Formula & Space group & Case & Theory & Remark & Result & experiment \\
\hline
Ni₃Co₃Ru₂Ta₂Ti₂ & Cm, No. 8 & - & MACE-MPA-0 (machine-learned potential) & - & lowest q = 0 optical phonon frequency ν_opt (minus sign if imaginary) -32.98 cm^-1 & - \\
ordered Ga₀.₂₅Al₀.₇₅As & R3m, No. 160 & -1% biaxial strain in the (0001) plane & GGA-PBEsol & without LO-TO splitting & highest optical phonon frequency at Γ 381 cm^-1 & - \\
cubic double perovskite WNiSr₂O₆ & - & - & LDA+U & - & largest atomic spin magnetic moment 1.780 Bohr magnetons & WNiSr2O6 (I4/m): ordered moment 1.9 μB (for Ni, give or take 0.2, at 1.5 K, by neutron diffraction, on a powder) \\
Cr6FeCoB4 & Amm2 & - & SCAN & - & electronic density of states near the Fermi level (within about 0.4 eV) 0.693 states/eV per atom & - \\
NbNi2 & Immm & - & GGA-PBEsol & - & bulk modulus B0 220 GPa & - \\
Zn₄Cu₄ScYSr₂ & C2/m, No. 12 & on the lattice of Sr2YScAu4Zn4 & r²SCAN & - & average nearest-neighbour interatomic distance 2.768 angstrom & - \\
Ni₃PtO₆ & R3, No. 146 & - & HSE & not the ground state & magnetization M 0.40 μB/atom & - \\
NiPd₄Co₄ & I4/mmm, No. 139 & - & MACE-MPA-0 (machine-learned potential) & - & cell volume per atom 13.2 Å3/atom & - \\